First-principles data

compound, space group, functional, remark, highest zone-center phonon [cm⁻¹], experimental value
Ruddlesden-Popper Ba2SnO4, I4/mmm, HSE06, without LO-TO splitting, 605, -
Ba2LaTaO6, C2/m, HSE06, without LO-TO splitting, 793, -
petedunnite (CaZnSi2O6), C2/c, r2SCAN, without LO-TO splitting, 1050, -
Na₂NbO₂(AsO₄), No. 15, r2SCANh, without LO-TO splitting, 947, -
Ca₂Nb₂O₇, No. 162, r2SCAN, without LO-TO splitting, 912, -
Sr12Al14O33, P1, r2SCAN0, without LO-TO splitting, 933, -
SnVO4, Cmmm, r2SCAN+U, without LO-TO splitting, 789, -
NdBiO₂Cl₂, No. 99, r2SCANh, without LO-TO splitting, 491, -
Cd₃BeTe₄, No. 121, HSEsol, without LO-TO splitting, 436, -
Al₁₇O₂₁N₃, No. 1, r2SCANh, without LO-TO splitting, 936, -
olivine Mg₂SiO₄, -, r2SCANh, without LO-TO splitting, 998, "highest zone-centre phonon 975 cm⁻¹ (293 K, polarized Raman spectroscopy)"
MgGa₂SnN₄, No. 31, r2SCAN, without LO-TO splitting, 692, -
ordered Sc₀.₂₅Al₀.₇₅N, No. 38, r2SCAN, without LO-TO splitting, 741, -
NaGaVO4, P2/c, r2SCAN+U, without LO-TO splitting, 711, -
pyrochlore Lu₂Ti₂O₇, -, r2SCAN, without LO-TO splitting, 802, -
tetragonal CaTiO₃ perovskite, -, HSE06, without LO-TO splitting, 862, -
Cu₂BeGeSe₄, No. 82, r2SCAN, without LO-TO splitting, 468, -
ordered Cd₀.₈Zn₀.₂S, No. 160, r2SCAN, without LO-TO splitting, 325, -
Pb2Sb2O7, Ima2, r2SCANh, without LO-TO splitting, 780, -
BaCrF₅, No. 19, r2SCAN, without LO-TO splitting, 631, -
La6WO12, R-3, r2SCANh, without LO-TO splitting, 775, -
SrTiN₂, No. 129, r2SCAN, without LO-TO splitting, 824, -
In₂Si₂O₇, No. 14, r2SCAN, without LO-TO splitting, 1199, In2Si2O7 (C2/m): highest zone-centre phonon 1175 cm⁻¹ (infrared spectroscopy)
Cs₂Te₃, No. 36, HSEsol, without LO-TO splitting, 176, -
Gd₃AlO₆, No. 36, r2SCAN+rVV10, without LO-TO splitting, 750, -
ZnAlSbTe, No. 31, r2SCANh, without LO-TO splitting, 339, -
Bi3GaO6, Cmc21, r2SCANh, without LO-TO splitting, 650, -
Na₃Sr₂TaO₆, No. 70, PBE0, without LO-TO splitting, 679, -
Rb₂VO₃, No. 63, r2SCAN+U, without LO-TO splitting, 833, -
ordoñezite (ZnSb₂O₆), -, r2SCAN, without LO-TO splitting, 789, -
W3TeO12, P1, r2SCAN+U, without LO-TO splitting, 1061, -
ZnMnTi₂O₆, No. 146, r2SCAN+U, without LO-TO splitting, 691, -